DFT results

formula  symmetry  method  remark  result  observed
CuSe (copper(II) selenide)  P4/nmm, No. 129  r²SCAN+rVV10, from the optical spectrum  -  free-carrier plasma frequency ω_p 4.83 eV  -
BiSeI (bismuth selenoiodide)  Pmmn, No. 59  r²SCAN+rVV10  without LO-TO splitting  highest phonon wavenumber at q = 0 (without LO–TO splitting) 147 1/cm  BiSeI (Pnma): highest zone-centre phonon 181 cm⁻¹ (film, Raman)
Al3Ge5Si2As2  Pmm2, No. 25  DFT (r2SCAN)  -  net magnetic moment μ 0.00 μB/atom  -
CaPa2N4  Fd-3m, No. 227  DFT (r2SCAN)  -  formation energy per atom -1.76 eV atom⁻¹  -